LiYZr$_{15}$O$_{30}$ [P1] | r2SCAN meta-GGA | average volume per atom: 12.2 Å3/atom
magnesium ferrite (MgFe$_{2}$O$_{4}$) [R$\bar{3}$m] | r2SCAN+U | average volume per atom: 11.3 Å3/atom; vs lab value: MgFe2O4 (P4122): volume 9.98 Å³/atom (diffraction)
Bi$_{7}$Te$_{8}$Se$_{2}$Cl$_{2}$ [R$\bar{3}$m] | r2SCAN+rVV10 | average volume per atom: 33.2 Å3/atom
ruthenium dioxide (RuO$_{2}$) [I$\bar{4}$2d] | r2SCAN meta-GGA | average volume per atom: 15.2 Å3/atom; vs lab value: RuO2 (P42/mnm): volume 10.45 Å³/atom (diffraction)
BeGe$_{20}$Si$_{10}$N$_{40}$ [Pm] | r2SCAN meta-GGA | average volume per atom: 11.5 Å3/atom
CaBi7Cu7TcO8Se8 [Pm] | r2SCAN meta-GGA | average volume per atom: 17.6 Å3/atom
Ti$_{4}$NbN$_{5}$ [R$\bar{3}$m] | r2SCAN meta-GGA | average volume per atom: 9.7 Å3/atom
RaHfN$_{2}$ [R$\bar{3}$m] | r2SCAN+rVV10 | average volume per atom: 16.2 Å3/atom